r2SCAN gives Nb10SnPb (C2/m) an average volume per atom of 19 Å3/atom.

LAK gives L12 TiAl$_3$ (+0.5% isotropic strain within the (001) plane) an average volume per atom of 16 Å3/atom.

PBEsol predicts that ScGaN$_2$ (R$\bar{3}$m) (+2.4% uniaxial strain parallel to [11$\bar{2}$0]) has an average volume per atom of 10 Å3/atom.

r²SCAN+rVV10 gives VF$_3$ (Pm$\bar{3}$m) an average volume per atom of 14 Å3/atom. When VF3 (R-3c) is measured, the volume is 12.95 Å³/atom (diffraction).

r2SCAN predicts that SrOs2O6 (P-31m) (+0.5% biaxial strain in the (0001) plane) has an average volume per atom of 14 Å3/atom.

PET-OMat-S (machine-learned potential) gives InGa$_3$N$_3$Sb (Pm) an average volume per atom of 19 Å3/atom.

HISS gives FeCo$_4$ (I4/m) (remark: doubtful: it relaxed to a cell whose proportions differ from the given one's by over 8%) an average volume per atom of 12 Å3/atom.

r2SCAN gives Ba2PtO4 (Pbam) an average volume per atom of 16 Å3/atom.